DFT results

Formula & Symmetry & System & Functional & Result & lab value \\
\hline
Li1 Sc1 Se2 & R3̄m & - & r2SCAN & magnetic moment 0.0 μB per atom & - \\
Mg10Ni5Sc4O21 & C2/m & - & r2SCAN+U & largest atomic moment 1.68 μB; magnetisation 0.00 T; lead of parallel spins over the best other order -35 meV per magnetic atom & - \\
luzonite-type In₀.₂₅Ga₀.₇₅N & - & - & r2SCAN & bulk modulus 179 GPa & - \\
Si2 Tc1 W7 & Pmma & - & r2SCAN & magnetic moment 0.0 μB per atom & - \\
Hf2 Ta1 W3 & R3̄m & - & r2SCAN & shear modulus 90 GPa; Young's modulus 238 GPa & - \\
BeWO4 & I-4 & - & HSE06 & theoretical band gap 6.5 eV & - \\
CaNi2As2 & I4/mmm & (105) surface, no spin & r2SCAN & surface energy 0.8 J/m² & - \\
ordered Hf₂.₅Zr₀.₅N₂(130) slab & Pmmm & - & r2SCAN & work function 3.1 eV & - \\
In1 S6 Sc3 & R3 & - & r2SCAN & shear modulus 35 GPa; Young's modulus 92 GPa & - \\
C2 O6 Sc7 & R3̄m & - & r2SCAN & theoretical band gap 0.0 eV & - \\
Ba1 Li1 Mg1 N3 Si1 & C2/m & - & DD-r2SCANH with spin-orbit coupling & excess of the least direct gap over the band gap by DD-r2SCANH 0.14 eV & - \\
Ba1 C2 K4 N4 S1 & I4/mmm & - & r2SCAN & density 2.88 g/cm³; energy above competing phases 125 meV/atom; cohesive energy 4.34 eV/atom & - \\
Na3 S2 Se1 & P6̄2m & - & r2SCAN+rVV10 & theoretical band gap 0.5 eV & - \\
Ir2 K1 O12 Sr3 Ta2 & Pn3̄ & - & r2SCAN & shear modulus 91 GPa; Young's modulus 237 GPa & - \\
Lu2 Mn1 Mo2 O12 & Pbcn & - & r2SCAN & shear modulus 19 GPa; Young's modulus 44 GPa & - \\
As2 Ba1 & P2₁/c & - & r2SCAN+rVV10 & theoretical band gap 0.6 eV & - \\
Mg1 S1 & Pnma & - & r2SCAN & formation energy -1.6 eV per atom & Mg1 S1 (Fm-3m): formation enthalpy -346 kJ/mol (298.15 K) \\
Au2 Nb1 Rh2 Ti2 & I4/mmm & - & r2SCAN & volume 16 Å³ per atom & - \\
As1 Cs1 Ge1 Rh4 Si1 & Pmmm & - & r2SCAN & theoretical band gap 0.0 eV & - \\
Rh7In3Sn6 & P-31m & - & r2SCAN & shear modulus 42 GPa; Young's modulus 115 GPa & - \\
NaNb3Bi2 & P4/mmm & - & r2SCAN & shear modulus 20 GPa; Young's modulus 54 GPa & - \\
ordered Mn₂Ga₀.₅Al₀.₅C(101̄2) slab & P6̄m2 & - & r2SCAN & surface energy 1.8 J/m² & - \\
BaSnO3 & R-3 & - & r2SCAN & volume 16 Å³ per atom & BaSnO3 (Pm-3m): volume 13.87 Å³/atom (diffraction) \\
Co1 Cu2 Mn1 O4 & P2/m & - & r2SCAN+U & shear modulus 52 GPa; Young's modulus 140 GPa & - \\